zirconium oxide (ZrO2) (#137), -2% uniaxial strain along [001] by LDA => volume 10.6 Å³/atom; vs expt.: unstrained ZrO2 (P42/nmc): volume = 11.13 Å³/atom (diffraction)
Pt-Cu-Ni compound Pt10CuNi (#44) by optPBE-vdW (remark: doubtful) => volume 15.4 Å³/atom
BaPtAuIn (R3m) by r²SCAN => volume 26.7 Å³/atom
ordered In0.2Al0.8Sb0.2As0.8 (#160), +0.5% biaxial strain in the (11-20) plane by PBEsol => volume 25.2 Å³/atom
Ba-Mg-In compound BaMgIn3 (#119), +1% biaxial strain in the (001) plane by HSE06 => volume 30.0 Å³/atom
La4P3Se (#139) by GAM => volume 28.5 Å³/atom
CuTl3As2Se2 (P-4m2) by r²SCAN => volume 28.2 Å³/atom
cobalt nickel germanide (Co2NiGe2) (#160), -0.8% uniaxial strain along [11-20] by SevenNet-l3i5 (machine-learned potential) => volume 12.1 Å³/atom
Sc-Ru-Ga compound Sc3Ru2Ga (#123) by r2SCAN+D3(BJ) => volume 16.8 Å³/atom
GeSn8C (#160) by HSE06 => volume 30.0 Å³/atom
NdOF (#129) by MACE-MPA-0 (machine-learned potential) => volume 13.4 Å³/atom; vs expt.: NdOF (R-3m): volume = 14.74 Å³/atom (diffraction)
InGaAl2O6 (R3m) by MACE-MPA-0 (machine-learned potential) => volume 10.7 Å³/atom